Crystal  Symmetry  Case  Functional  Remark  Result  experimental value
ZrSiO4  No. 119  -  DFT (LDA)  doubtful: it includes the strain energy of another functional's geometry  formation energy -3.24 eV/atom  ZrSiO4 (zircon, I41/amd): formation enthalpy -2033.4 kJ/mol, or -3.5125 eV/atom (298 K)
LuGeTe3  No. 162  -  rev-vdW-DF2  -  lowest optical phonon at the zone centre (negative if imaginary) 66.45 cm⁻¹  -
Ga2Al4N5P  P3m1  +2.25% biaxial strain in the (11-20) plane  AM05  -  density of states within about 0.4 eV of the Fermi level 0.073 states/eV per atom  -
NiPbF6  R-3  -  PET-OMat-S (machine-learned potential)  -  lowest optical phonon at the zone centre (negative if imaginary) 109.8 cm⁻¹  -
Ga2IClBr4  P1  -  rVV10  -  lowest optical phonon at the zone centre (negative if imaginary) 51.23 cm⁻¹  -
CsK2AsO4  I-42m  at 10 GPa  DFT (r2SCAN)  doubtful: two programs disagree under PBEsol  shortest distance from As to its first shell of neighbours 1.682 Å; longest distance from As to its first shell of neighbours 1.682 Å  -
Rb2NaAgTiSe4  C222  at 2 GPa  DFT-PBEsol  -  lowest optical phonon at the zone centre (negative if imaginary) 17.48 cm⁻¹  -
Zr4Ta3TiGe4  No. 121  -  hybrid DFT (HSE06)  -  theoretical band gap 0.00 eV  -
BeGaAlSe4  No. 82  -0.8% biaxial strain in the (001) plane  PET-OMAD-S (machine-learned potential)  -  volume 21.8 Å³/atom  -
BaTiP2S8  No. 147  +1.5% biaxial strain in the (0001) plane  DFT-PBEsol  doubtful  static dielectric constant 29.5  -
SrAuSb  F-43m  -  DFT (r2SCAN)  -  volume 28.8 Å³/atom  SrAuSb (P63/mmc): volume 27.40 Å³/atom (diffraction)
Ga2AlP2As  No. 44  +3% biaxial strain in the (010) plane  DFT (r2SCAN)  -  lattice constant a 4.026 Å; lattice constant b 11.56 Å; lattice constant c 5.692 Å; density 3.803 g/cm³; mean distance to the nearest neighbour 2.397 Å; shortest distance from As to its first shell of neighbours 2.470 Å  -
ordered Sn0.25Ge0.625Si0.125  No. 156  +1.5% uniaxial strain along [0001]  DFT-PBEsol  -  energy relative to the unstrained cell 2.203 meV/atom; uniaxial stress, positive in tension 1.849 GPa  -
MgLu3Y2  No. 123  on the lattice of MgLa3Y2  DFT-PBEsol  without LO-TO splitting  highest zone-center phonon frequency 166 cm-1  -
V6B3C  No. 38  on the lattice of Mo6B3C  MACE-MPA-0 (machine-learned potential)  without LO-TO splitting  highest zone-center phonon frequency 563 cm-1  -
Al8P4As3Sb  P3m1  -2.25% uniaxial strain along [11-20], other dimensions held  DFT (r2SCAN)  -  energy relative to the unstrained cell 5.301 meV/atom; uniaxial stress, positive in tension -3.425 GPa  -
CaZnIn  No. 12  -  PET-MAD-S 1.6 (machine-learned potential)  -  volume 23.7 Å³/atom  -
AuGaS2  No. 9  -  DFT (LDA)  -  theoretical smallest direct gap 1.335 eV  -
PbGe4SeTe4  No. 139  -  DFT (r2SCAN)  -  hole mass (harmonic mean over directions) 0.045 m_e  -
In2Ga5P3Sb4  No. 160  -  PET-OMat-S (machine-learned potential)  without LO-TO splitting  highest zone-center phonon frequency 336 cm-1  -
scheelite-type LuVO4  -  +2.4% biaxial strain in the (110) plane, other dimensions held  DFT (r2SCAN)  -  energy relative to the unstrained cell 14.10 meV/atom; mean in-plane stress, positive in tension 7.838 GPa  -
Ag4ZnCuAl2  Cmmm  on the lattice of Pd4ZnCuAl2  hybrid DFT (HSE06)  without LO-TO splitting  highest zone-center phonon frequency 305 cm-1  -
Pb2CdSnTe4  No. 10  -  BEEF-vdW  -  volume 34.1 Å³/atom  -
RbLi2Sb  No. 166  -  RPA@r2SCAN  -  formation energy -0.68 eV/atom  -